DFT results

Ag1 O7 Sb2 Sc1 (I-4m2) (at 2.5 GPa) was studied in r2SCAN+D3(BJ)-ATM, where its atomic volume equals 13.6 Å³/atom.
RuIn3 (P42/mnm) (+1.5% uniaxial strain along [001]) was studied in DFT-PBEsol, where its atomic volume equals 22.2 Å³/atom.
Within DFT-PBE, Ge1 Si1 (R-3m) is found to have an atomic volume of 21.9 Å³/atom.
B2NSb (P3m1) was studied in DFT-r2SCAN, where its atomic volume equals 12.1 Å³/atom.
F1 H1 Y1 (F-43m) was studied in DFT (LDA), where its atomic volume equals 12.3 Å³/atom.
chalcopyrite copper aluminum diselenide (I-42d) was studied in DFT-PBE, where its atomic volume equals 22.3 Å³/atom. As measured, it has a volume of 21.54 Å³/atom (diffraction).
Within SevenNet-l3i5 (machine-learned potential), Al4 Be5 Fe2 (C2/m) is found to have an atomic volume of 11.3 Å³/atom.
CdSiO3 (R32) was studied in DFT-PBEsol, where its atomic volume equals 10.2 Å³/atom. Experiment gives CdSiO3 (P21/c) a volume of 12.62 Å³/atom (293 K, diffraction).
Hf1 Pt1 S4 (P2/m) was studied in DFT (LDA), where its atomic volume equals 19.1 Å³/atom.
collapsed tetragonal Ca122 was studied in MACE-MPA-0 (machine-learned potential), where its atomic volume equals 16.0 Å³/atom.
sulfur (P3_121) was studied in revPBE+D3, where its atomic volume equals 25.5 Å³/atom. When S (Fddd) is measured, the volume is 25.32 Å³/atom (diffraction).
perovskite KMgF3 (Pm-3m) was studied in DFT-r2SCAN, where its atomic volume equals 12.5 Å³/atom. Experimentally, it has a volume of 12.67 Å³/atom (diffraction).
Within DFT-PBE, Ga1 Li1 S1 Se1 (I2_12_12_1) is found to have an atomic volume of 22.4 Å³/atom.
Within optB88-vdW, Ge1 Ni1 Pb1 Ti1 (Pmn2_1) is found to have an atomic volume of 18.9 Å³/atom.
C1 N4 Si2 (Aea2) (-1% biaxial strain in the (001) plane) was studied in GFN1-xTB (tight binding), where its atomic volume equals 14.2 Å³/atom.
Se1 Te1 W1 (P6_3mc) (-2.25% biaxial strain in the (0001) plane) was studied in SevenNet-0+D3(BJ) (machine-learned potential), where its atomic volume equals 21.9 Å³/atom.
C8 Si5 Zr3 (P-4) (+1.5% biaxial strain in the (100) plane) was studied in MS2, where its atomic volume equals 12.5 Å³/atom.
zinc-blende gallium antimonide (F-43m) was studied in DFT-PBE, where its atomic volume equals 30.0 Å³/atom.
In4 Pd1 (C2/m) was studied in PET-OMat-S (machine-learned potential), where its atomic volume equals 24.1 Å³/atom.
Within PET-OMat-S (machine-learned potential), Al4 As1 Ga4 N7 (Pm) (at 1.5 GPa) is found to have an atomic volume of 12.3 Å³/atom.
Within DFT-PBEsol, Mg3 O8 Sn2 Zn1 (R-3m) is found to have an atomic volume of 11.4 Å³/atom.
Within WC, Al6 As1 P5 (C222) is found to have an atomic volume of 21.2 Å³/atom.
Cd1 Cs1 F2 I1 (Pmmm) (+1% biaxial strain in the (001) plane) was studied in DFT-PBE, where its atomic volume equals 28.1 Å³/atom.
Within PBE+D3(BJ), Hf1 S4 V1 (P-6m2) is found to have an atomic volume of 18.9 Å³/atom.